compound, symmetry, case, experiment, theory, remark, mean atomic volume [Å^3/atom]
Fe3AlSn2, #191, -, -, WC, -, 16
A15 Ti3Ir, #223, -, volume = 15.64 Å³/atom (diffraction), LDA, -, 15
Pd3Ni3Ag2AuSn6, #146, -2% isotropic strain within the (10-10) plane, -, GGA-PBEsol, -, 17
InGaTe2, I222, at 0.5 GPa, -, r2SCAN+rVV10, -, 29
Ag5S2Cl, #12, -, -, PET-OMat-S (machine-learned potential), -, 21
LaZrAgN, #63, -, -, SevenNet-l3i5 (machine-learned potential), -, 20
Ag2CdZn3Ga2S8, #1, +1.5% uniaxial deformation along [010], -, GGA-PBEsol, -, 21
CdBi2O6, #162, -, CdBi2O6 (P321): volume = 13.93 Å³/atom (diffraction), PET-OMat-S (machine-learned potential), -, 15
Al6N3P2As, #25, -, -, r²SCAN, -, 12
Mg3MoO6, R3, -, -, r²SCAN, -, 10
MnPtFe6, P-6m2, -, -, GGA-PBEsol, doubtful, 11
LuGaO3, #74, -, -, WC, -, 11